DFT results

We ran PBE on a neutral Sn vacancy in SnGeSeTe (R3m) (28-atom cell, from the pure elements) (remark: doubtful) and found that its ΔE_f is 0.97 eV.
When an isolated sheet of SrHfTe6 (Amm2) (1-layer slab) is calculated with LDA (remark: doubtful), the work function is 4.71 eV.
We ran vdW-DF-C09 on Cd substituting for Na (site 2 of 3) in NaAgCl2 (P3m1) (11.1% Cd) (remark: doubtful: the moment doesn't fit the electron count, so bands are partly filled on this k-mesh) and found that its calculated largest energy gap near the Fermi level is 1.212 eV and its calculated energy gap between occupied and unoccupied states is 0.000 eV.
When the (110) surface of CoCu2 (I4/mmm) (5.2 Å film) is calculated with revPBE, the work function is 4.29 eV.
When an isolated sheet of SnPb2Ge3Se6 is calculated with PBEsol, the calculated energy band gap is 0.92 eV.
We ran PBEsol on aluminum-site lead in Al4As3P (P-43m) (1 in every 16 substituted) and found that its net spin magnetic moment per cell is 0.922 μ_B and its largest local spin magnetic moment μ_spin is 0.092 μ_B.
We ran PBE on neutral antisite silicon on the germanium sublattice in Mg2GeSiO6 (R3) (40-atom cell, chemical potentials of the pure elements) and found that its ΔE_f is -2.86 eV.
We ran PBE on nickel trialuminide (Cmmm) and found that its mean density of states in a window of roughly ±0.4 eV centred on E_F is 0.429 states/eV per atom.
When KHgAs (P63/mmc) is calculated with PBE+D3 (remark: doubtful: it includes the strain energy of another functional's geometry), the heat of formation is -0.34 eV/atom.
When ZnO (P63mc) is measured, the band gap is 3.37 eV (powder, 10 K, photoluminescence). When rocksalt zinc oxide is calculated with PBE, the calculated energy band gap is 0.77 eV.
We ran LDA on the (010) Cd3ZnS2Se2 surface (Cm) (d_slab = 8.3 Å) and found that its ionisation energy is 6.10 eV.
We ran MACE-MPA-0 (machine-learned potential) on neutral antisite germanium on the sulfur sublattice in Ge3SSeTe (P3m1) (24-atom cell, chemical potentials of the pure elements) and found that its ΔE_f is 1.01 eV.
When the (001) palladium surface (d_slab = 13.8 Å) is calculated with PBE, the mean nearest-neighbour (NN) spacing is 2.774 Å, the extent of the slab's atomic coordinates along the surface normal is 11.75 Å and the min. internuclear distance is 2.767 Å.
When a neutral Al vacancy (next to 3 N and 1 P) in Al3NP2 (P3m1) (24-atom cell) is calculated with PBE+D3 (remark: doubtful), the net spin magnetic moment per cell is 0.000 μ_B and the largest local spin magnetic moment μ_spin is 0.000 μ_B.
When the (11-20) CrMnTe2 surface (P-3m1) (d_slab = 8.4 Å) is calculated with LDA, the work function is 4.43 eV.
When the (010) TaW3Ag surface (Cm) (d_slab = 4.6 Å) is calculated with PBEsol, the mean nearest-neighbour (NN) spacing is 2.630 Å, the extent of the slab's atomic coordinates along the surface normal is 3.145 Å and the min. internuclear distance is 2.586 Å.
When GaSe (P63/mmc) is measured, the volume is 24.24 Å³/atom (diffraction). We ran r²SCAN+D3(BJ) on beta-GaSe (P63/mmc) and found that its volume per atom is 24.5 Å3/atom.
We ran vdW-DF-C09 on the (010) TaW3 surface (Cmmm) (d_slab = 9.0 Å) and found that its work function is 4.58 eV.
We ran PBEsol on Ta3AsP2 (Cm) and found that its mean separation ⟨d⟩ between tantalum and its 6 closest neighbors is 2.547 Å.
Experiment gives ZrTiO4 (alloy, Pbcn) a band gap of 3.65 eV (diffuse reflectance at room temperature). We ran HSE06 on zirconium titanate (Pmn21) and found that its calculated E_g (direct) is 5.062 eV.
We ran PBEsol on the (110) rocksalt scandium nitride surface (d_slab = 6.3 Å) and found that its CBM depth below vacuum is 2.62 eV.
We ran PBEsol on a neutral ruthenium vacancy in MoRuN2 (P63/mmc) (32-atom cell, chemical potentials of the pure elements) and found that its ΔE_f is -2.38 eV.
When a neutral oxygen vacancy (site 5 of 6) in MgZnO2 (P3m1) (36-atom cell, chemical potentials of the pure elements) is calculated with PBE+D3 (remark: doubtful: it includes the strain energy of another functional's geometry), the ΔE_f is 5.17 eV.
We ran HSE06@PBE on the (110) cubic boron nitride surface (d_slab = 5.1 Å) and found that its ionisation energy is 7.43 eV.
We ran PBE on the (100) Ni2InSb surface (Pmn21) (d_slab = 7.6 Å) and found that its mean nearest-neighbour (NN) spacing is 2.526 Å, its extent of the slab's atomic coordinates along the surface normal is 6.224 Å and its min. internuclear distance is 2.459 Å.
When a neutral S vacancy (site 2 of 3) in Sn2S3Te (P3m1) (24-atom cell) is calculated with PBE+D3(BJ), the mean density of states in a window of roughly ±0.4 eV centred on E_F is 0.280 states/eV per atom.
We ran WC on A15 Nb3Pb and found that its mean density of states in a window of roughly ±0.4 eV centred on E_F is 1.186 states/eV per atom.
When Y2ScAlO6 (P-6m2) is calculated with PBEsol, the ε_s is 18.6.
When VSnH (P-6m2) is calculated with PBEsol, the elastic constant C13 is 112.0 GPa, the elastic constant C33 is 191.7 GPa, the elastic constant C44 is 107.0 GPa, the ν (Hill average) is 0.277, the longitudinal sound velocity v_l (polycrystalline) is 5.465 km s⁻¹ and the speed of sound (shear waves, polycrystal) is 3.035 km s⁻¹.
Measurements on PbF2 (CaF2 type, Fm-3m) find a band gap of 5.0 eV (approximate). When α-PbF2 (Pnma) is calculated with HSE06@PBE, the calculated largest energy gap near the Fermi level is 5.544 eV and the calculated energy gap between occupied and unoccupied states is 5.544 eV.
We ran HSE06 on an isolated sheet of WMoTe4 (Cm) (1-layer slab) and found that its calculated energy band gap is 1.65 eV.
We ran PBEsol on AlGa3H12 (R-3m) and found that its directional harmonic mean hole mass ⟨1/m_h*⟩⁻¹ is 0.431 m₀, its Voigt–Reuss–Hill shear modulus is 29.43 GPa, its E_Hill is 67.90 GPa, its highest Γ-point phonon frequency of the simulation cell is 1757 cm-1, its mixing enthalpy with respect to Fd-3m AlH3 and Fd-3m GaH3 is 9.466 meV atom⁻¹ and its ν (Hill average) is 0.154.